First-principles data

HSE06 gives Ag2SnSb (Fm-3m) an E<sub>f</sub> of 0.15 eV atom⁻¹.
PBEsol predicts that rhombohedral ordered Sc<sub>0.6</sub>Al<sub>0.4</sub>N (R-3m) ((0001) plane strained biaxially by +3%, remaining dimensions unchanged) has a strain energy E<sub>s</sub> of 30.79 meV/atom and a mean in-plane stress (negative in compression) of 15.40 GPa.
PBEsol predicts that MnAlF5 (Immm) (+1.6% biaxial strain in the (100) plane) has a cell volume per atom of 12.5 A^3/atom. In experiments on unstrained MnAlF5 (Cmcm), the volume is 12.03 Å³/atom (diffraction).
PET-OMat-S (machine-learned potential) predicts that hexagonal NbNiSn (P6<sub>3</sub>/mmc) has a cell volume per atom of 16.6 A^3/atom.